Simulation summary

Sc4C2Ge (R3m) by rev-vdW-DF2 => theoretical bandgap 0.00 eV
ordered Ge0.5Sn0.5O (Pma2) by HSE06@PBE => theoretical minimum vertical band gap 3.079 eV
ZrTi2N3 (Immm), +1% biaxial strain in the (001) plane, other dimensions held by r2SCAN+rVV10 => density of states N(E) averaged over approximately E_F ± 0.2 eV 0.423 states/eV per atom
ZrTe2 (P-3m1), +1.5% (0001) biaxial strain, out-of-plane dimension fixed by PBE+D3(BJ) => average nearest-neighbor distance 2.899 Å, distance from zirconium to the closest atom in its first coordination shell 2.899 Å, maximum first-shell Zr–neighbour separation r_max 2.899 Å
rock-salt AgF, biaxially strained by +0.5% in the (110) plane by AM05 => cell volume per atom 14.8 A^3/atom; vs measured: unstrained AgF (Fm-3m): volume = 14.89 Å³/atom (diffraction)
ordered NbS1.5Se0.5 (P3m1), under an applied pressure of 1.5 GPa by r2SCAN+D3(BJ) => lattice parameter a 3.346 Å, unit cell dimension c 12.09 Å, D_calc 5.115 g/cm3, average nearest-neighbor distance 2.483 Å
ordered AlSe0.5S0.5, nanosheet by GGA-PBE => conduction band minimum below the vacuum level 3.96 eV
Sn2SiGeO8 (Pmmm) by PBEsol+D3 (remark: doubtful: it includes the strain energy of another functional's geometry) => ΔE vs. Imm2 order 17.49 meV per atom
marcasite FeS2 (Pnnm) by r²SCAN => m_e* 1.55 mₑ
beta-PdZn (P4/mmm) by MACE-MPA-0 (machine-learned potential) => cell volume per atom 14.5 A^3/atom; vs measured: volume = 14.06 Å³/atom (diffraction)
ordered Ge1.5Si1.5N4 (Imm2), biaxially strained by +1% in the (001) plane by GGA-PBEsol => cell volume per atom 9.2 A^3/atom
InGaAlP3 (Pmm2) by PET-OMat-S (machine-learned potential) => bulk modulus 72 GPa
HfN (P6_3/mmc), uniaxial strain ∥ [0001]: -1.2% by PET-OMAD-S (machine-learned potential) => cell volume per atom 11.3 A^3/atom; vs measured: unstrained HfN (Fm-3m): volume = 11.53 Å³/atom (diffraction)
rhombohedral WS2 by HSE06@PBE => theoretical bandgap 1.37 eV; vs measured: optical gap = 2.07 eV (3R)
Ga8SeS7 (P3m1) by PBE+D3(BJ) => lattice parameter a 3.610 Å, unit cell dimension c 30.96 Å, D_calc 4.092 g/cm3, average nearest-neighbor distance 2.358 Å, distance from gallium to the closest atom in its first coordination shell 2.347 Å, maximum first-shell Ga–neighbour separation r_max 2.448 Å
Na2O (Fm-3m), uniaxial strain ∥ [111]: +2.4% by GGA-PBE => cell volume per atom 14.7 A^3/atom; vs measured: unstrained Na2O (Fm-3m): volume = 14.25 Å³/atom (diffraction)
hexagonal Na3Sb (P63/mmc), -1.5% biaxial strain in the (0001) plane by GGA-PBEsol => theoretical minimum vertical band gap 0.469 eV; vs measured: Na3Sb (hexagonal, P63/mmc): band gap = 1.1 eV (n-type photocathode)
Sb4NCl (P3m1) by LDA => density of states N(E) averaged over approximately E_F ± 0.4 eV 0.357 states/eV per atom
CaTiCo10 (P6/mmm), biaxially strained by -3% in the (0001) plane by GGA-PBEsol (remark: doubtful) => theoretical bandgap 0.00 eV
SnSi3C2Ge2 (Pmm2), biaxially strained by +2.4% in the (100) plane by PBE+D3 => density of states N(E) averaged over approximately E_F ± 0.2 eV 0.230 states/eV per atom
Mn5FeSn2 (Amm2), under an applied pressure of 15 GPa by GGA-PBEsol => magnetic moment 1.16 μB per atom
SnPtS4 (P3m1), +1.6% (0001) biaxial strain, out-of-plane dimension fixed by PBE+D3(BJ) => m_e* 0.55 mₑ
SnSSe (P2_1/m), biaxially strained by +1.6% in the (100) plane by GW (G₀W₀@PBE) => theoretical minimum vertical band gap 1.397 eV
HfSi2O6 (C2) by PBE+SOC => cell volume per atom 16.2 A^3/atom
ErTaP2Cl2 (R-3m), under an applied pressure of 6 GPa by HSE03 => maximum spin magnetic moment on a single atom 2.496 μ_B
InAl5N6 (P3m1) by MACE-MPA-0 (machine-learned potential) => formation enthalpy -1.15 eV atom⁻¹
InGaSe2 (R3m) by r2SCAN+D3(BJ) => theoretical minimum vertical band gap 0.877 eV
AlGaMgO4 (R3m) by r²SCAN => m_e* 0.34 mₑ
Ga4TeSeS2 (P3m1), biaxially strained by -3.6% in the (0001) plane by PBE+D3(BJ) => lattice parameter a 3.641 Å, unit cell dimension c 16.09 Å, D_calc 4.941 g/cm3, average nearest-neighbor distance 2.421 Å, distance from sulfur to the closest atom in its first coordination shell 2.363 Å, maximum first-shell S–neighbour separation r_max 2.366 Å
L12 Fe3Ga by AM05 => density of states N(E) averaged over approximately E_F ± 0.2 eV 0.482 states/eV per atom, average Fermi velocity 2.810 10⁵ m/s, electron spin polarization in an energy window around E_F -29.58 %, maximum spin magnetic moment on a single atom 2.335 μ_B; vs measured: Fe3Ga (Fm-3m): ordered moment = 1.5 μB (for Fe, 298 K, site A)
ZrNCl, sheet, +1.5% uniaxial strain in its plane, at right angles to a shortest lattice vector by GGA-PBEsol => E(ε) − E(0) 1.474 meV per atom, uniaxial stress as force per unit width (positive for tension) 1.877 N/m
YScAl2N4 (P2/m), biaxially strained by -1.5% in the (001) plane by LDA (remark: without LO-TO splitting) => highest Γ-point phonon frequency 712 cm⁻¹